Computed values

At the DFT (r2SCAN) level, InB2NSb2 in P3m1 shows a bulk elastic modulus of 98 GPa.
At the DFT (r2SCAN) level, Sc₄CGa₂ in No. 139 (fixed Y₄CGa₂ cell) shows a bulk elastic modulus of 12 GPa.
At the PET-OMat-S (machine-learned potential) level, InGe₂Te₃ in No. 71 shows a bulk elastic modulus of 49 GPa.
At the DFT-PBEsol level, scandium lead telluride (Sc₄PbTe₃) in No. 221 shows a bulk elastic modulus of 70 GPa.
At the PET-OMat-S (machine-learned potential) level, GeIrSi in No. 62 shows a bulk elastic modulus of 152 GPa.
According to DFT-PBEsol, potassium mercury bromide (KHgBr₃) in No. 221 has a bulk elastic modulus of 29 GPa.
According to PET-OMat-S (machine-learned potential), YTa₄Mn₅ intermetallic in No. 123 has a bulk elastic modulus of 168 GPa.
At the PET-OMAD-S (machine-learned potential) level, Ga5Sb2AsTe3 in Pmm2 shows a bulk elastic modulus of 36 GPa.
According to r2SCAN+rVV10, TiZr₂S₂Se₄ in No. 156 (at 0.5 gigapascals) has a bulk elastic modulus of 40 GPa.
At the DFT (r2SCAN) level, KTlCdSnS₄ in No. 23 shows a bulk elastic modulus of 29 GPa.
At the hybrid DFT (HSE06) level, AlB2-type BaGa₂ in No. 191 shows a bulk elastic modulus of 39 GPa.
According to DFT (r2SCAN), magnesium aluminum oxide (Mg₃Al₂O₆) in No. 160 has a bulk elastic modulus of 168 GPa.
At the DFT (r2SCAN) level, HfPdCo intermetallic in No. 107 shows a bulk elastic modulus of 159 GPa.
At the rev-vdW-DF2 level, TeBiCl in No. 156 shows a bulk elastic modulus of 23 GPa. Experiment gives TeBiCl (hexagonal layered low-pressure phase, P63mc) a bulk modulus of 29 GPa (high-pressure powder XRD).
At the SevenNet-0 (machine-learned potential) level, Ta₃Pd intermetallic in No. 223 shows a bulk elastic modulus of 200 GPa.
According to DFT-PBEsol, KNi2Se2 in I4/mmm has a bulk elastic modulus of 46 GPa.
According to DFT (r2SCAN), nickel lead germanide (Ni₅PbGe) in No. 123 has a bulk elastic modulus of 166 GPa.
At the DFT (r2SCAN) level, Li₅MnPt₆ intermetallic in No. 71 (remark: not the ground state) shows a bulk elastic modulus of 112 GPa.
According to DFT-PBEsol, chromium oxide (Cr₂O) in No. 60 has a bulk elastic modulus of 280 GPa.
According to DFT-PBEsol, zinc lead oxide (ZnPbO₃) in No. 155 has a bulk elastic modulus of 145 GPa.
According to PET-MAD-S 1.6 (machine-learned potential), Mg₃Pd₄Sn₂ intermetallic in No. 164 has a bulk elastic modulus of 96 GPa.
At the PET-MAD-S 1.6 (machine-learned potential) level, scandium indium gallium carbide (Sc₄InGaC₂) in No. 166 shows a bulk elastic modulus of 77 GPa.
According to MACE-MPA-0 (machine-learned potential), barium bismuth selenide (BaBiSe₃) in No. 2 has a bulk elastic modulus of 39 GPa.
According to PET-OMat-S (machine-learned potential), Mo₂CrMn₃ intermetallic in No. 166 has a bulk elastic modulus of 253 GPa.
At the DFT (r2SCAN) level, VIr₇ intermetallic in No. 187 shows a bulk elastic modulus of 362 GPa.
According to DFT (r2SCAN), HfFeRhIn in F-43m (on the lattice of HfFeRhAl) has a bulk elastic modulus of 284 GPa.
According to SevenNet-l3i5 (machine-learned potential), PbPdSe₂O₆ in No. 15 has a bulk elastic modulus of 36 GPa.
At the DFT (r2SCAN) level, Ag₂CoNiAl₄ intermetallic in No. 99 shows a bulk elastic modulus of 132 GPa.
At the DFT-PBEsol level, UCuBi₂ intermetallic in No. 129 (remark: not the ground state) shows a bulk elastic modulus of 81 GPa.
At the PET-OMat-S (machine-learned potential) level, calcium palladium boride (CaPd₃B) in No. 221 shows a bulk elastic modulus of 117 GPa.
At the MACE-MPA-0 (machine-learned potential) level, BaCuBiS3 in P21/m shows a bulk elastic modulus of 45 GPa.
According to DFT-PBEsol, zirconium telluride (Zr₂Te) in No. 194 has a bulk elastic modulus of 101 GPa.